DFT results

1. Sr2FeTaO6 in Fm-3m: HSE06+BSE (remark: not the ground state) ground-state direct-exciton binding energy 0.502 eV, refractive index n at 589 nm with electron-hole interaction 2.178
2. cyanogen in Pbca, pressure: 4 GPa: HSE06+BSE ground-state direct-exciton binding energy 2.365 eV, energy of the first bright exciton 4.339 eV, refractive index n at 589 nm with electron-hole interaction 1.852 [measured: C2N2 (Pbca): refractive index = 1.462 (film, at 670 nm, 100 K, two-laser interferometry)]
3. hafnon (hafnium silicate), under biaxial strain of +3% in the (001) plane, other dimensions fixed: HSE06+BSE ground-state direct-exciton binding energy 1.073 eV, energy of the first bright exciton 6.064 eV, refractive index n at 589 nm with electron-hole interaction 2.023
4. M'-YTaO4 in P2/c, +2% biaxial strain in the (100) plane, other dimensions held: HSE06+BSE ground-state direct-exciton binding energy 1.113 eV, refractive index n at 589 nm with electron-hole interaction 2.176
5. CsRb2AsF6 in R3, with the lattice vectors of CsRb2SbF6: HSE06+BSE ground-state direct-exciton binding energy 1.873 eV, energy of the first bright exciton 4.357 eV, refractive index n at 589 nm with electron-hole interaction 1.617
6. Rb3NbO4 in Imm2: HSE06+BSE ground-state direct-exciton binding energy 1.026 eV, refractive index n at 589 nm with electron-hole interaction 1.723
7. RbMgTlF4 in I4mm, with the lattice vectors of KMgTlF4: HSE06+BSE ground-state direct-exciton binding energy 0.909 eV, energy of the first bright exciton 4.349 eV, refractive index n at 589 nm with electron-hole interaction 1.837
8. SrZn2F6 in C2/m: HSE06+BSE ground-state direct-exciton binding energy 1.865 eV, energy of the first bright exciton 5.664 eV, refractive index n at 589 nm with electron-hole interaction 1.525